First-principles data

formula	symmetry	case	method	remark	result	measured
ordered PdGe<sub>0.25</sub>Si<sub>0.75</sub>	Pmc2<sub>1</sub>	-	SevenNet-0 (machine-learned potential)	doubtful: it relaxed to a cell whose proportions differ from the given one's by over 8%; without LO-TO splitting	highest zone-center phonon 322 cm-1	-
Ba<sub>3</sub>ZrRu<sub>2</sub>O<sub>9</sub>	P-3m1	-	MACE-MPA-0 (machine-learned potential)	-	formation energy -2.39 eV/atom	-
Sc<sub>2</sub>Al<sub>3</sub>BN<sub>6</sub>	P3m1	-	DFT-PBEsol	-	hole mass (harmonic mean over directions) 1.334 m_e	-
ordered Hf<sub>0.5</sub>Ti<sub>0.5</sub>NbSi<sub>4</sub>	Cm	-	DFT (r2SCAN)	-	formation energy -0.47 eV/atom	-
fcc Ti	-	+1.5% biaxial strain in the (110) plane	PET-OMat-S (machine-learned potential)	-	energy relative to the unstrained cell 2.952 meV/atom; mean in-plane stress, positive in tension 1.686 GPa	-
PbHfO3	I4/m	-	MACE-MPA-0 (machine-learned potential)	-	volume 17.7 Å³/atom	PbHfO3 (Pbam): volume 14.12 Å³/atom (diffraction)
LaCuOSe	P4/nmm	-	DFT (LDA)	-	calculated smallest direct gap 1.445 eV	band gap 2.8 eV (powder, diffuse reflectance absorption edge)
ordered Ge<sub>0.75</sub>Si<sub>0.25</sub>	P-6m2	+3% uniaxial strain along [0001]	PET-OMAD-S (machine-learned potential)	-	energy relative to the unstrained cell 7.953 meV/atom; uniaxial stress, positive in tension 3.832 GPa	-
CrBiMoSb<sub>3</sub>	Pm	+2.4% uniaxial strain along [100]	DFT-PBEsol	-	volume 23.5 Å³/atom	-
ordered PbHf<sub>0.5</sub>Ti<sub>0.5</sub>O<sub>3</sub>	I4/m	-2.25% biaxial strain in the (001) plane, other dimensions held	PET-OMat-S (machine-learned potential)	-	energy relative to the unstrained cell 16.31 meV/atom; mean in-plane stress, positive in tension -9.177 GPa	-
LuVO<sub>3</sub>	Pm-3m	on the lattice of PrVO3	PBEsol+U	doubtful	magnetic moment 0.13 μB/atom	-
TaP	P-62m	-	DFT-PBEsol	-	density 10.05 g/cm³; mean distance to the nearest neighbour 2.416 Å; lattice constant a 6.141 Å; lattice constant c 3.215 Å; mean distance from the P site to its 5 nearest neighbours 2.469 Å	TaP (tetragonal, I41md): density 11.15 g/cm³
ordered Ga<sub>0.75</sub>Al<sub>0.25</sub>As<sub>0.75</sub>P<sub>0.25</sub>	Pm	-	DFT-PBEsol	-	density 4.628 g/cm³; mean distance to the nearest neighbour 2.408 Å; lattice constant a 6.865 Å; lattice constant b 3.970 Å; lattice constant c 6.867 Å; β of the conventional cell 109.4 °	-
InGaNAs	R3m	-	DFT-PBE	-	density 5.728 g/cm³; mean distance to the nearest neighbour 2.274 Å; lattice constant a 3.727 Å; lattice constant c 19.77 Å; mean distance from the N site to its 4 nearest neighbours 2.199 Å	-
ordered NiGe<sub>0.5</sub>Si<sub>0.5</sub>	Pmm2	-1.5% uniaxial strain along [100]	MACE-MPA-0 (machine-learned potential)	-	volume 12.3 Å³/atom	-
51R-SiC	-	+1.6% biaxial strain in the (0001) plane	Tersoff (force field)	-	energy relative to the unstrained cell 9.500 meV/atom; mean in-plane stress, positive in tension 8.909 GPa	-